Calculated properties

W3Se2Br12 (C2/m) by HSE06 → theoretical Eg (direct) 1.11 eV
lutetium oxide bromide (R-3m) by HSE06 → theoretical VBM–CBM gap 5.1 eV
Li11Ni2N5 (Cm), pH: 7 by a Pourbaix diagram (r2SCAN, with tabulated energies of ions and oxides) → aqueous decomposition free energy ΔG_pbx at 0 V and pH 7 1.75 eV atom⁻¹, fraction of non-O, non-H atoms dissolved or released as gas at pH 7 and 0 V 89 %, volume ratio of oxygen-containing solid products to the parent phase at pH 7 and 0 V 0.0
K5Na7O6 (P1), no spin by r2SCAN → formation energy per atom -1.2 eV atom⁻¹
Si9O20H4 (I-4) by DD-r2SCANH → theoretical VBM–CBM gap 10.8 eV
SrAuSi (P-6m2) by r2SCAN → crystal density 7.06 g/cm^3, crystal binding energy relative to isolated atoms 4.00 eV atom⁻¹, N(EF) 0.58 per eV per atom
pyrite-type zinc diselenide by PBE → formation energy per atom -0.3 eV atom⁻¹
Ba2TiReO6 (Cmcm) by r2SCAN+U → magnetization M 0.0 μB per atom
BaHfP2O8 (C2/m) by HSE06 → theoretical Eg (direct) 6.83 eV, crystal density 4.64 g/cm^3, energy relative to the most stable decomposition products -16 meV atom⁻¹
cobalt dihydroxide (P212121) by r2SCAN → magnetization M 0.0 μB per atom
ScNbAs2 (P63/mmc), no spin by r2SCAN → K0 123 GPa
NaBS2O8 (P222) by r2SCAN → theoretical VBM–CBM gap 6.7 eV
LiRbF2 (Fd-3m) by PBE → crystal density 3.08 g/cm^3, energy relative to the most stable decomposition products 144 meV atom⁻¹, crystal binding energy relative to isolated atoms 3.83 eV atom⁻¹
Rb2Te3 (Immm) by HSE06 → theoretical Eg (direct) 1.29 eV
BeVO6As (P1) by HSE06 → theoretical Eg (direct) 4.88 eV
Na6P4O10·4H2O (P-1) by G0W0 with the Bethe-Salpeter equation (from r2SCAN) → theoretical optical energy gap from BSE on top of G0W0 4.48 eV, lowest direct excitonic transition energy from G₀W₀ and the Bethe–Salpeter equation 4.48 eV, theoretical electron–hole binding energy counted in the optical gap E_opt 2.15 eV